Simulation summary

Zn3CdGa2N2O4 [P1, No. 1] / r2SCAN meta-GGA / average volume per atom: 12 Å^3/atom
Li2HgGeS2Se2 [Fmm2, No. 42], (001)-plane biaxial strain: -1% / HSE06 hybrid DFT / average volume per atom: 23 Å^3/atom
Hf2Pd3Ag [P4mm] / rMS-RPBEl / average volume per atom: 17 Å^3/atom
ScCoGa5 [P4/mmm, No. 123] / r2SCAN+rVV10 / average volume per atom: 16 Å^3/atom
TaCu2Al5 [I4/mmm, No. 139], at 6 GPa / vdW-DF3-opt1 / average volume per atom: 14 Å^3/atom
PbP [P-3m1] / BEEF-vdW (remark: doubtful: it relaxed to a cell whose proportions differ from the given one's by over 8%) / average volume per atom: 27 Å^3/atom
AlAgF6 [R-3, No. 148], -3% uniaxial strain parallel to [0001] / PET-OMAD-S (machine-learned potential) / average volume per atom: 12 Å^3/atom
C30H36Br2N2O4 [P-1, No. 2], at 1.5 GPa / r2SCAN+D3(BJ) / average volume per atom: 8 Å^3/atom; vs measured: C30H36Br2N2O4 (P-1) at ambient pressure: volume = 9.52 Å³/atom (153 K, diffraction)